DFT results

When ordered Sn₀.₅Si₀.₅O₂ [Cmmm, #65] (Pm atomic arrangement with 67% mixed pairs) is calculated with rigid-ion Morse (force field), the mean atomic volume is 10 A^3/atom. We ran CHGNet 0.3.0 (machine-learned potential) on SiGe3O8 [C2] and found that its mean atomic volume is 15 A^3/atom. We ran GFN1-xTB (tight binding) on NbWMo₂S₈ [Imm2, #44] ((010) plane strained biaxially by +1%) (remark: doubtful: it relaxed to a cell whose proportions differ from the given one's by over 8%) and found that its mean atomic volume is 17 A^3/atom. When NbMo₃ [Cmmm, #65] (-2% uniaxial deformation along [010]) is calculated with r2SCAN, the mean atomic volume is 16 A^3/atom. When ordered Ga₀.₅Al₀.₅ [R3̄m, #166] ((101̄0) plane strained biaxially by +1.5%) is calculated with MACE-MPA-0 (machine-learned potential), the mean atomic volume is 18 A^3/atom. When HfRuN₂ [P3̄m1, #164] is calculated with PBEsol, the mean atomic volume is 11 A^3/atom. We ran r2SCAN on SnPbSi₄Ge₆ [Pm, #6] ((010) plane strained biaxially by -4.5%) and found that its mean atomic volume is 22 A^3/atom. When B2 NiMn (under an applied pressure of 8 GPa) is calculated with PET-OMat-S (machine-learned potential), the mean atomic volume is 12 A^3/atom. When NiMn (Pm-3m) at ambient pressure is measured, the volume is 13.23 Å³/atom (diffraction). When MgCd₂Se₃ [P2₁, #4] (-0.5% uniaxial deformation along [010]) is calculated with r2SCAN, the mean atomic volume is 28 A^3/atom. We ran PET-OMat-S (machine-learned potential) on Co₉Cu₅ [P3m1, #156] and found that its mean atomic volume is 11 A^3/atom. When ordered Mg₀.₇₅Zn₀.₂₅O [Cmmm, #65] (+1% uniaxial deformation along [100]) is calculated with rigid-ion Morse (force field), the mean atomic volume is 9 A^3/atom. We ran PBE on BiSb [R3m] and found that its mean atomic volume is 34 A^3/atom. When CdZn3S4 [P3m1] (+1.2% uniaxial strain along [1-100]) is calculated with PET-OMat-S (machine-learned potential), the mean atomic volume is 22 A^3/atom. We ran rigid-ion Morse (force field) on ordered Zr₀.₂₅Ti₀.₇₅O₂ [C222, #21] and found that its mean atomic volume is 12 A^3/atom. When La₇Pt₃ [P6₃mc, #186] is calculated with PBE, the mean atomic volume is 31 A^3/atom. When ordered Sn₁.₅GeSi₀.₅N₄ [C2/m, #12] is calculated with PET-OMat-S (machine-learned potential), the mean atomic volume is 12 A^3/atom.